Crystal; Space group; System; Theory; Remark; Result; experiment
Ta2Nb7; C2/m; -; r2SCAN meta-GGA; -; mean nearest-neighbour (NN) distance of tantalum for a coordination number of 8 2.871 Å; -
Zn2RuGa3; R-3m; -; DFT (PBEsol); -; lowest zone-center optical phonon frequency (negative if imaginary) -81.68 cm⁻¹; -
Ti3Hf; Amm2; lattice parameters set to Ti3Nb values; DFT (PBEsol); -; "N(E) within ~0.2 eV of E_F 1.225 states/eV per atom; average Fermi velocity 2.742 10⁵ m/s; unscreened plasma energy averaged over polarisation directions 4.200 eV; orientationally averaged ρλ figure of merit 9.285 10⁻¹⁶ Ω m²"; -
Ga2O3; Pbcn; +2% uniaxial strain along [001], other dimensions held; r2SCAN meta-GGA; -; lowest zone-center optical phonon frequency (negative if imaginary) 134.1 cm⁻¹; -
AlPO4; Cmcm; -; DFT (PBEsol); -; "lowest zone-center optical phonon frequency (negative if imaginary) 220.3 cm⁻¹; lattice thermal conductivity at 300 K, averaged over x, y and z 18.27 W m⁻¹ K⁻¹; mean phonon thermal conductivity κ_ph at 300 K, excluding phonon-isotope scattering 18.29 W m⁻¹ K⁻¹"; -
CsTlCu2Br3Cl; P1; (001) biaxial strain, ε = -2.4%; DFT (PBEsol); -; cell volume per atom 32 Å^3/atom; -
YAgAuIn; I-4m2; -; r2SCAN meta-GGA; -; "N(E) within ~0.4 eV of E_F 0.353 states/eV per atom; Γ-point frequency of the computational cell's topmost phonon branch 170.7 cm⁻¹; ΔE_mix vs. Fm-3m YAg2In and Fm-3m YAu2In -13.00 meV atom⁻¹"; -
NaAgHgSiTe4; I-4; -; HISS; without LO-TO splitting; highest phonon wavenumber at q = 0 (without LO–TO splitting) 371 cm⁻¹; -
Tl2HSeBr; P2_1/m; (001)-plane biaxial strain: +2.4%, cell clamped out of plane; r2SCAN meta-GGA; -; "lowest zone-center optical phonon frequency (negative if imaginary) 16.29 cm⁻¹; mean clamped-ion dielectric constant 5.614; n_∞ (orientational average) 2.369"; -
CsKZrF6; P312; -; r2SCAN meta-GGA; doubtful: two programs disagree under PBEsol; lattice parameter c 5.788 Å; -
W3PN2; R32; -; DFT (PBEsol); -; bulk modulus K 273 GPa; -
SrCaS6; P-4; -; DFT (PBEsol); -; low-frequency dielectric constant 17; -
ZrPd3; Pm-3m; lattice parameters set to TiPd3 values; HSE06 hybrid DFT; -; "N(E) within ~0.2 eV of E_F 0.268 states/eV per atom; average Fermi velocity 3.416 10⁵ m/s"; -
MgZnSe2; Pmn2_1; -; DFT (PBEsol); without LO-TO splitting; highest phonon wavenumber at q = 0 (without LO–TO splitting) 269 cm⁻¹; -
Ti2CuPd5; I4/mmm; (001)-plane biaxial strain: -3.6%, cell clamped out of plane; DFT (PBEsol); doubtful: two programs disagree under PBEsol; "N(E) within ~0.2 eV of E_F 1.050 states/eV per atom; largest local magnetic moment (spin contribution) 0.291 μB"; -
W2ZnSi3; P4mm; -; DFT-LDA; -; formation enthalpy -0.1 eV/atom; -
RbSnH; P2_1/m; -; DFT (PBEsol); -; electron effective mass 0.14 m0; -
AlSiCN; P3m1; (0001) biaxial strain, ε = -1.2%; DFT-LDA; -; low-frequency dielectric constant 10; -
HfTiZnIn; P4mm; -; DFT (PBEsol); -; resistivity ρ at 300 K 33 micro-ohm cm; -
TiRuAl2; F-43m; -; SCAN+rVV10; -; directionally averaged hole effective mass (harmonic mean) 0.571 m0; -
Cs2PoI6; I4/m; -; BLYP+D3; doubtful; cell volume per atom 50 Å^3/atom; Cs2PoI6 (Fm-3m): volume 45.52 Å³/atom (diffraction)
TlGaF6; R-3; -; r2SCAN meta-GGA; -; "lattice parameter along the a axis 5.109 Å; lattice parameter c 14.14 Å; theoretical density 6.047 g/cm^3; average nearest-neighbor distance 1.926 Å; mean shortest distance from F to any other atom 1.891 Å"; -
monoclinic AlGaO3; C2/m; -; r2SCAN meta-GGA; -; computed band gap E_g 4.2 eV; AlGaO3 (alloy, R-3c): band gap 6.45 eV (film, XPS energy-loss onset)
Zn2SeTe; Pmmn; -; PET-OMAD-S (machine-learned potential); without LO-TO splitting; highest phonon wavenumber at q = 0 (without LO–TO splitting) 162 cm⁻¹; -